Sr2AlBiO6 (Fm-3m) (on the lattice of Sr2AlTaO6) was studied in DFT-PBE (remark: without LO-TO splitting), where its highest optical phonon frequency at Γ equals 815 1/cm.
Within optB88-vdW, trigonal Pb<sub>3</sub>S<sub>2</sub>Se (P-3m1) (remark: without LO-TO splitting) is found to have a highest optical phonon frequency at Γ of 229 1/cm.
monoclinic barium hafnium tin oxide Ba<sub>4</sub>HfSnO<sub>8</sub> (C2/m) was studied in SevenNet-0 (machine-learned potential) (remark: without LO-TO splitting), where its highest optical phonon frequency at Γ equals 673 1/cm.
A 2D sheet of tin selenide SnSe<sub>2</sub> was studied in DFT-PBE (remark: without LO-TO splitting), where its highest optical phonon frequency at Γ equals 250 1/cm.
the zinc oxide ZnO (+2.4% uniaxial strain along [0001]) was studied in DFT-PBEsol (remark: without LO-TO splitting), where its highest optical phonon frequency at Γ equals 529 1/cm. Experiment gives unstrained ZnO (P63mc) a highest zone-centre phonon of 551.7 cm⁻¹ (single crystal, 10 K, inelastic neutron scattering).
tetragonal silver gold nitride AgAu<sub>2</sub>N (P4/mmm) (-0.5% biaxial strain in the (001) plane) was studied in PET-OMat-S (machine-learned potential) (remark: without LO-TO splitting), where its highest optical phonon frequency at Γ equals 489 1/cm.
tetragonal calcium palladium arsenide CaPd<sub>2</sub>As<sub>2</sub> (I4/mmm) (+2% biaxial strain in the (001) plane) was studied in SevenNet-l3i5 (machine-learned potential) (remark: without LO-TO splitting), where its highest optical phonon frequency at Γ equals 237 1/cm.
tetragonal BGaSb<sub>2</sub> (P-4m2) was studied in DFT-PBEsol (remark: without LO-TO splitting), where its highest optical phonon frequency at Γ equals 513 1/cm.
Within DFT-PBEsol, tetragonal sodium antimonide NaSb (P4/mmm) (+1% biaxial strain in the (001) plane) (remark: without LO-TO splitting) is found to have a highest optical phonon frequency at Γ of 179 1/cm.
Within SevenNet-0 (machine-learned potential), trigonal AlAsGaN (P3m1) (+2% biaxial strain in the (0001) plane, other dimensions held) (remark: without LO-TO splitting) is found to have a highest optical phonon frequency at Γ of 587 1/cm.
Fe2PdPt (P3m1) was studied in EAM (force field) (remark: without LO-TO splitting), where its highest optical phonon frequency at Γ equals 273 1/cm.
orthorhombic rubidium gold selenide RbAuSe (Cmcm) (+3% shear strain between [001] and [010]) was studied in DFT-PBE (remark: without LO-TO splitting), where its highest optical phonon frequency at Γ equals 222 1/cm.
rhombohedral lithium bismuth fluoride LiBiF<sub>4</sub> (R-3m) was studied in PBE+D3 (remark: without LO-TO splitting), where its highest optical phonon frequency at Γ equals 441 1/cm.
Within DFT-PBEsol, Cd2STe (P-4m2) (remark: without LO-TO splitting) is found to have a highest optical phonon frequency at Γ of 237 1/cm.
Within CHGNet 0.3.0+D3(BJ) (machine-learned potential), the gallium antimonide GaSb (remark: without LO-TO splitting) is found to have a highest optical phonon frequency at Γ of 122 1/cm. In the lab, it shows a highest zone-centre phonon of 226 cm⁻¹ (by Raman scattering, on a bulk sample).
Hf2ZrCN2 (Imm2) was studied in PET-OMat-S (machine-learned potential) (remark: without LO-TO splitting), where its highest optical phonon frequency at Γ equals 594 1/cm.
Ni3Cu5 (P2/m) was studied in SevenNet-0 (machine-learned potential) (remark: without LO-TO splitting), where its highest optical phonon frequency at Γ equals 257 1/cm.
Within DFT-PBE, tetragonal ILaS<sub>4</sub>Sc<sub>2</sub> (P4/mmm) (remark: without LO-TO splitting) is found to have a highest optical phonon frequency at Γ of 300 1/cm.
Within DFT-PBE, orthorhombic tin zirconium titanium oxide Sn<sub>2</sub>ZrTiO<sub>6</sub> (Pmm2) (remark: without LO-TO splitting) is found to have a highest optical phonon frequency at Γ of 786 1/cm.
orthorhombic HLuO<sub>2</sub> (Pmn2<sub>1</sub>) was studied in DFT-r2SCAN (remark: without LO-TO splitting), where its highest optical phonon frequency at Γ equals 3071 1/cm.
Within DFT-PBEsol, 10H-CSi (P3m1) (+3.6% biaxial strain in the (0001) plane, other dimensions held) (remark: without LO-TO splitting) is found to have a highest optical phonon frequency at Γ of 899 1/cm. Experiment gives unstrained CSi (3-layer polytype, F-43m) a highest zone-centre phonon of 795 cm⁻¹ (Raman).
Within GFN1-xTB (tight binding), tetragonal ordered Si<sub>0.5</sub>Ge<sub>0.25</sub>Sn<sub>0.25</sub> (P-4m2) (-2% uniaxial strain along [001]) (remark: without LO-TO splitting) is found to have a highest optical phonon frequency at Γ of 354 1/cm.
delta-WN (P-6m2) (on the lattice of WC) was studied in PET-OMat-S (machine-learned potential) (remark: without LO-TO splitting), where its highest optical phonon frequency at Γ equals 371 1/cm.
Within vdW-DF-cx, orthorhombic BrCl<sub>2</sub>Cs<sub>3</sub> (Immm) (remark: without LO-TO splitting) is found to have a highest optical phonon frequency at Γ of 118 1/cm.